* SmPt2Si2 (space group P4/nmm): r²SCAN bulk elastic modulus 164 GPa
* Na4BeAs2 (space group R-3m): HSE06 calculated smallest valence-to-conduction band separation at the same k-point 1.44 eV
* Ba2BiBr (space group R-3m): r2SCAN+rVV10 lowest zone-center optical phonon frequency 68 cm⁻¹, highest zone-centre phonon wavenumber with the longitudinal-optical (LO) correction 124 cm⁻¹
* K2Zn(CO3)2 (space group R-3m): HSE06 calculated band gap 5.05 eV
* K2TiO3 (space group Cmcm): HSE06 static εr 14.8
* KSbS2 (space group R-3m): r2SCAN+rVV10 heat of formation -0.81 eV atom⁻¹
* MgAl3 (space group Pm-3m): PBEsol, quasi-harmonic to first order direction-averaged linear CTE at 300 K from PBEsol 20.5 ppm/°C, average Grüneisen parameter at 300 K (PBEsol) 1.87
* double perovskite Ba2ScSbO6: r²SCAN net magnetic moment μ 0.00 μB per atom
* reidite (ZrSiO4) (space group I41/a): r²SCAN volume 9.9 Å3/atom [observed: volume = 10.09 Å³/atom (diffraction)]
* NaSbS2 (space group R-3m): HSE06 calculated band gap 1.54 eV [observed: NaSbS2 (monoclinic, C2/c): band gap = 1.73 eV (powder, 300 K, UV-Vis diffuse reflectance)]
* SrPtIn3 (space group I4mm): r2SCAN with the coupling to phonons electronic specific heat coefficient γ calculated with r2SCAN 7.72 mJ/(mol K²)
* Li2SiF6 (space group P321): r2SCAN, of the electrons alone, at long wavelengths double refraction 0.007, refractive index 1.394
* RbCeTe2 (space group R-3m): r²SCAN net magnetic moment μ 0.00 μB per atom
* scheelite-type CaMoO4: r²SCAN volume 12.9 Å3/atom [observed: volume = 12.98 Å³/atom (diffraction)]
* wurtzite-stannite Cu2MgSiS4: r²SCAN ρ_calc 3.43 g/cm^3, E_compound − E_competing phases 2 meV atom⁻¹, atomisation energy per atom 4.09 eV atom⁻¹ [observed: density = 3.392 g/cm³ (orthorhombic, from X-ray cell)]
* ScNi2Al (space group Fm-3m): PBEsol, fully quasi-harmonic direction-averaged CLTE (PBEsol, full QHA, T = 300 K) 13.4 ppm/°C